Computed values

L10 IrMn (P4/mmm), +1.5% uniaxial strain along [001]
functional: SevenNet-l3i5 (machine-learned potential)
cell volume per atom: 13 A^3/atom
lab value: unstrained IrMn (P4/mmm): volume = 13.53 Å³/atom (diffraction)